First-principles data

When BaPbAsCl [Pmm2] is calculated with LDA, the mean density of states in a window of roughly ±0.2 eV centred on EF is 0.325 states/eV per atom.

We ran LDA on B19 TiAu martensite and found that its mean density of states in a window of roughly ±0.2 eV centred on EF is 1.286 states/eV per atom, its average Fermi velocity is 2.449 10⁵ m/s, its spin polarization around the Fermi energy is 2.41 % and its highest spin moment of any atom is 0.240 μB. As measured, TiAu (Pmma) has an ordered moment of 0.15 μB (orthorhombic Pmma, for Ti, neutron diffraction).

We ran SOGGA on Pt3Ag2Cu2 [No. 12] (on the lattice of Co3Ag2Cu2) and found that its mean density of states in a window of roughly ±0.2 eV centred on EF is 0.492 states/eV per atom.

When V5RhIn2 [No. 115] is calculated with LDA, the mean density of states in a window of roughly ±0.2 eV centred on EF is 0.833 states/eV per atom.

When InPbSb [P63mc] (+1.5% biaxial strain in the (0001) plane) is calculated with HSE06 (remark: doubtful), the mean density of states in a window of roughly ±0.2 eV centred on EF is 0.276 states/eV per atom.

We ran r2SCAN on Co2PtNi [Pmma] (at 4 GPa) and found that its mean density of states in a window of roughly ±0.2 eV centred on EF is 0.787 states/eV per atom, its spin polarization around the Fermi energy is -61.80 % and its highest spin moment of any atom is 1.956 μB.

We ran WC on NbMoCr2N2 [No. 99] (-0.5% biaxial strain in the (001) plane) and found that its mean density of states in a window of roughly ±0.2 eV centred on EF is 0.416 states/eV per atom.

We ran PBEsol on anti-NiAs-type NbN (at 1.5 GPa, started as NiAs type) and found that its mean density of states in a window of roughly ±0.2 eV centred on EF is 0.292 states/eV per atom, its average Fermi velocity is 4.711 10⁵ m/s and its H − H(P63/mmc) is -35.19 meV/atom.

We ran LDA on Cu2GeTe3 [Imm2] (+1% uniaxial strain along [001]) and found that its mean density of states in a window of roughly ±0.2 eV centred on EF is 0.182 states/eV per atom.

When CoIrAl2 [No. 139] (on the lattice of CoNiAl2) is calculated with PBEsol, the mean density of states in a window of roughly ±0.2 eV centred on EF is 0.376 states/eV per atom.

We ran LDA on VTaMnGe [No. 216] and found that its mean density of states in a window of roughly ±0.2 eV centred on EF is 1.227 states/eV per atom and its average Fermi velocity is 2.500 10⁵ m/s.

We ran AM05+SOC on V2IrNi2Si4 [P3m1] and found that its mean density of states in a window of roughly ±0.2 eV centred on EF is 0.585 states/eV per atom, its highest spin moment of any atom is 0.595 μB and its max. abs. orbital moment on a single atom is 0.016 μB.